Compound, Symmetry, Case, Functional, Average volume per atom [Å3/atom], experiment
Ti4ZnCoN2, Amm2, -1.2% biaxial strain in the (010) plane, GGA-PBEsol, 12, -
ZnSnBi2, I-42d, -0.75% uniaxial strain along [001], HSE06, 35, -
InAl5As3Sb3, P3m1, -, LAK, 28, -
In4PAsSb2, "R3m, no. 160", under 1 GPa, r²SCAN, 30, -
Ta5Cr, C2/m, -2% uniaxial strain along [001], GGA-PBEsol, 17, -
dimercury diiodide, "Cmme, no. 67", -, optB86b-vdW, 37, HgI (I4/mmm): volume = 35.39 Å³/atom (diffraction)
Al6ZnSiN8, "P-42m, no. 111", -, GGA-PBEsol, 10, -
GePb2C2Sn, "P3m1, no. 156", -, PET-OMat-S (machine-learned potential), 22, -
Ga2InPSb2, "P3m1, no. 156", under 6 GPa, r²SCAN+SOC, 25, -
hexagonal close-packed argon, -, -, rVV10, 34, -
Rb2Sb2STeSe2, "P1, no. 1", -, GGA-PBEsol, 36, -
RhScS, "F-43m, no. 216", -, r²SCAN+D3(BJ)-ATM, 17, -
CdI2-type silicon(IV) sulfide, -, [11-20] axis strained uniaxially by +1.5%, rev-vdW-DF2, 18, unstrained SiS2 (I-42d): volume = 21.34 Å³/atom (diffraction)
AlInCu2Se3S, "P1, no. 1", -, GGA-PBEsol, 22, -
germanium(IV) selenide, "I-42d, no. 122", (110)-plane biaxial strain: -1.5%, PET-MAD-S 1.6 (machine-learned potential), 28, -
B1 cadmium monoxide, -, -, vdW-DF, 14, volume = 12.94 Å³/atom (diffraction)